| compound | space group | case | method | remark | result | expt. |
|---|---|---|---|---|---|---|
| A15 V3Pt | Pm-3n | at 6 GPa | MEAM (force field) | - | volume 14 Å³ per atom | V3Pt (Pm-3n) at ambient pressure: volume 13.89 Å³/atom (diffraction) |
| Pb6SSe2Te3 | C2/m, no. 12 | - | PET-MAD-S 1.6 (machine-learned potential) | - | bulk modulus K 44 GPa | - |
| Hf3B2 | P4/mbm | - | DFT (PBEsol) | - | second-order elastic constant C33 260.3 GPa; second-order elastic constant C44 126.7 GPa; isotropic Poisson ratio (VRH) 0.257; polycrystalline P-wave velocity 4.840 km s⁻¹; polycrystalline transverse sound velocity 2.769 km s⁻¹; Debye temperature derived from elastic moduli 378.3 K | - |
| molybdenum digermanide | P6222, no. 180 | -1.5% biaxial strain in the (0001) plane | DFT-LDA | - | computed bandgap 0.0 eV | unstrained MoGe2 (phase not stated): band gap 0 eV (metallic, no gap) |
| AlZn2Y | P63/mmc, no. 194 | on the lattice of YPd2Al | r2SCAN+SOC | - | computed bandgap 0.0 eV | - |
| HgIr7 | Fm-3m, no. 225 | - | DFT (r2SCAN) | - | crystallographic density Dx 21.48 g cm⁻³; mean distance to the closest neighbouring atom 2.765 Å; cell parameter a 7.820 Å; mean bond length between the Hg site and its 12 nearest neighbours 2.765 Å | - |
| GaIn4Sb5 | R-3m, no. 166 | - | DFT-LDA | - | computed bandgap 0.0 eV | Ga0.2In0.8Sb (alloy, F-43m): band gap 0.23 eV (polycrystal, 300 K, electrical and optical) |
| Al3In2AsP4 | R3m, no. 160 | - | PET-MAD-S 1.6 (machine-learned potential) | without LO-TO splitting | highest Γ-point phonon frequency 455 1/cm | - |
| Li3RhO4 | I4/mmm | - | DFT (PBEsol) | - | net magnetization 0.2 μB/atom | - |
| USSe | Pnma, no. 62 | +1% uniaxial strain along [100] | DFT (PBEsol) | - | volume 20 Å³ per atom | - |
| Hg5CdS5Se | P3m1, no. 156 | - | Stillinger-Weber (force field) | without LO-TO splitting | highest Γ-point phonon frequency 364 1/cm | - |
| NbNi7 | P-6m2 | - | hybrid DFT (HSE06) | - | second-order elastic constant C33 390.2 GPa; second-order elastic constant C44 60.84 GPa; isotropic Poisson ratio (VRH) 0.336; polycrystalline P-wave velocity 5.911 km s⁻¹; polycrystalline transverse sound velocity 2.940 km s⁻¹; Debye temperature derived from elastic moduli 439.0 K | - |
| BrI | Cmcm, no. 63 | started as Cmcm | PET-OMAD-S (machine-learned potential) | doubtful: it includes the strain energy of another functional's geometry | formation energy -0.2 eV atom⁻¹ | BrI (Cmc21): formation enthalpy -10.5 kJ/mol, or -0.0544 eV/atom (298 K) |
| Nb3Mo3PbGe | R3 | - | WC | - | formation energy 0.0 eV atom⁻¹ | - |
| CdPbTe2 | P4/mmm, no. 123 | - | DFT (PBEsol) | - | near-Fermi-level density of states (DOS, window half-width ≈ 0.2 eV) 0.352 states/eV per atom | - |
| C8H10N14O4 | P-1 | +1% biaxial strain in the (001) plane | HSE06+D3 | - | longest H bond length in the first coordination shell 1.084 Å | - |